DFT results

Task: estimate the PBE result for SnPb in I-4m2, tetragonal.
Answer: lowest ω<sub>opt</sub>(Γ) (< 0 if imaginary) 25.54 1/cm

Q: What does LDA give for SnSiGe2 in P3m1?
A: The cell volume per atom is 24.1 Å3/atom.

Q: What does PBE give for GeBi2Te4 in I-4m2 (remark: without LO-TO splitting)?
A: The ω<sub>max</sub>(Γ) is 98 1/cm.
Measurements on GeBi2Te4 (R-3m) find a highest zone-centre phonon of 159.8 cm⁻¹ (single crystal, 4 K, Raman scattering).

Q: What does MACE-MPA-0+D3(BJ) (machine-learned potential) give for GaK<sub>3</sub>Se<sub>3</sub> in P2<sub>1</sub>/c, monoclinic (under biaxial strain of -4.5% in the (010) plane)?
A: The cell volume per atom is 29.2 Å3/atom.